Simulation summary

Task: estimate the rVV10 result for L12 Pt3Sn (remark: without LO-TO splitting).
Answer: top optical phonon 158 cm⁻¹

Task: estimate the r2SCAN result for RbH2SI (Pmma).
Answer: lattice constant a 10.02 Å, lattice constant b 5.206 Å, lattice constant c 6.381 Å, density 2.459 g/cm³ and mean distance to the nearest neighbour 2.077 Å

Q: What does HSE06 give for Ti2Mo2C3 (I4/mmm)?
A: The calculated band gap is 0.0 eV.

Q: What does LDA give for BaIr2Ni (R3m) (remark: doubtful: it includes the strain energy of another functional's geometry)?
A: The energy of formation is 0.0 eV per atom.

Task: estimate the rev-vdW-DF2 result for CdZn2WAs4 (I-42m) (using the MgZn2WAs4 cell parameters).
Answer: density of states within about 0.2 eV of the Fermi level 0.206 states/eV per atom

Task: estimate the r2SCAN result for Sr2PbO4 (strontium orthoplumbate) (P2_1/m).
Answer: volume 19 Å³ per atom
Experiment gives Sr2PbO4 (Pbam) a volume of 15.47 Å³/atom (diffraction).

Task: estimate the r2SCAN-L result for ZnPtNi2N (P4/mmm).
Answer: density of states within about 0.4 eV of the Fermi level 0.674 states/eV per atom

Task: estimate the PBEsol result for SrPb5Te6 (C2/m) (external pressure of 1.5 GPa).
Answer: volume 33 Å³ per atom

Task: estimate the rev-vdW-DF2 result for BaAuSi (P-6m2).
Answer: calculated band gap 0.0 eV

Q: What does PBEsol give for Ba2Al7Si (P-4m2)?
A: The energy of formation is -0.2 eV per atom.

Q: What does PBEsol give for AuCuZnAl (P4mm)?
A: The lowest optical phonon at the zone centre (negative if imaginary) is 87.43 cm⁻¹.

Task: estimate the PBEsol result for Pb2HgZnS4 (P3m1).
Answer: hole mass (harmonic mean over directions) 0.357 m_e

Q: What does AM05+SOC give for TiV3 (P4/mmm) (using the TiNb3 cell parameters)?
A: The net moment is 0.5 μB per atom.

Task: estimate the PBEsol result for La2MnO2 (I4/mmm) (remark: not the ground state).
Answer: energy of formation -1.9 eV per atom

Task: estimate the PBEsol result for CuHg2BS4 (I-4) (remark: doubtful: the gap is so narrow that the bands may be inverted).
Answer: hole mass (harmonic mean over directions) 0.165 m_e

Q: What does SevenNet-0 (machine-learned potential) give for CsLiMnTe2 (I-4m2) (remark: not the ground state)?
A: The lowest optical phonon at the zone centre (negative if imaginary) is 32.73 cm⁻¹.

Q: What does GLLB-SC give for SnZn4Se5 (Imm2) (+1% biaxial strain in the (001) plane)?
A: The calculated band gap is 1.8 eV.

Task: estimate the HSE06 result for YCuTl5 (P4/mmm) (on the lattice of YCuIn5) (remark: doubtful).
Answer: density of states within about 0.2 eV of the Fermi level 0.413 states/eV per atom

Task: estimate the DD-RSH-CAM result for BiAlF6 (R-3).
Answer: calculated band gap 10.0 eV

Task: estimate the r2SCAN result for Ta4WMoCu2 (Amm2).
Answer: volume 16 Å³ per atom

Task: estimate the SevenNet-0 (machine-learned potential) result for ScCd2BiO6 (R3).
Answer: bulk modulus 132 GPa

Task: estimate the HSE06 result for KRhF6 (R-3) (at 5 GPa).
Answer: lowest optical phonon at the zone centre (negative if imaginary) -442.6 cm⁻¹

Q: What does r2SCAN+rVV10 give for stannite Cu2CdGeSe4 (I-42m)?
A: The volume is 23 Å³ per atom.

Task: estimate the DD-r2SCANH result for RbCdCl3 (rubidium cadmium trichloride) (P6_3/mmc).
Answer: calculated smallest direct gap 6.884 eV

Q: What does r2SCAN+D3(BJ)-ATM give for Ruddlesden-Popper K3Zn2F7?
A: The lowest optical phonon at the zone centre (negative if imaginary) is 64.71 cm⁻¹, the mean electronic relative permittivity is 2.170, the long-wavelength refractive index (mean over directions) is 1.473 and the birefringence (extraordinary less ordinary index) is -0.006.

Q: What does PET-OMAD-S (machine-learned potential) give for CsKS (P4/nmm)?
A: The elastic constant C44 is 6.17 GPa, the Poisson's ratio (Hill average) is 0.320, the longitudinal speed of sound in a polycrystal is 2.902 km/s, the transverse speed of sound in a polycrystal is 1.492 km/s and the elastic Debye temperature is 152.7 K.

Task: estimate the PBEsol+DMFT result for 1T-VS2 (P-3m1) (+1.2% uniaxial strain along [11-20]).
Answer: largest lasting moment of a d shell in the paramagnet 0.468 μB, largest instantaneous moment of a d shell 1.839 μB and mass enhancement of the quasiparticles 1.456

Q: What does r2SCAN+D3(BJ) give for TeS2 (tellurium disulfide) (R-3m) (+3.6% strain applied along the [11-20] axis)?
A: The volume is 25 Å³ per atom.

Q: What does r2SCAN give for Hg5Cu (P4/mmm)?
A: The volume is 22 Å³ per atom.

Task: estimate the r2SCAN result for HfZrPd2Cu2Al2 (P-4m2).
Answer: resistivity from phonons at 300 K (in the basal plane) 37.21 μΩ cm, resistivity from phonons at 300 K (along c) 37.73 μΩ cm, electron-phonon coupling constant λ 0.494 and electrons' mean free path at 300 K 4.956 nm

Task: estimate the PET-MAD-S 1.6 (machine-learned potential) result for Na2SCl4IBr (I4) (remark: without LO-TO splitting).
Answer: top optical phonon 284 cm⁻¹

Q: What does PET-OMAD-S (machine-learned potential) give for YRh2Sn (I4/mmm) (under +4.5% shear between [110] and [001])?
A: The energy relative to the unstrained cell is 7.656 meV/atom and the shear stress is 3.082 GPa.